Computed values

BiMn2SbO6 (space group R3), nonmagnetic calculation by DFT-PBE → average volume per atom 11.5 Å³/atom
orthorhombic PtSi (space group Pnma), (001)-plane biaxial strain: -2.4% by DFT-PBE → average volume per atom 15.0 Å³/atom [experimental value: unstrained PtSi (Pnma): volume 14.95 Å³/atom (diffraction)]
ordered LiTa0.5Nb0.5O3 (space group R-3) by SevenNet-l3i5 (machine-learned potential) → average volume per atom 11.0 Å³/atom
ordered Sn0.25Ge0.25Si0.5O2 (space group C2), ε_[100] = +1%, uniaxial by DFT-PBE → average volume per atom 16.3 Å³/atom
CuAu-ordered Ga0.5Al0.5N, ε_[001] = +1.5%, uniaxial by PET-MAD-S 1.6+D3(BJ) (machine-learned potential) → average volume per atom 10.9 Å³/atom
ZnSnO2 (space group P4/nmm) by rev-vdW-DF2 → average volume per atom 15.1 Å³/atom
Ti2CS2 (space group I4/mmm) by PBE+D3(BJ) → average volume per atom 16.5 Å³/atom
NiAs-type PtPb by DFT-PBE → average volume per atom 23.4 Å³/atom [experimental value: volume 21.49 Å³/atom (diffraction)]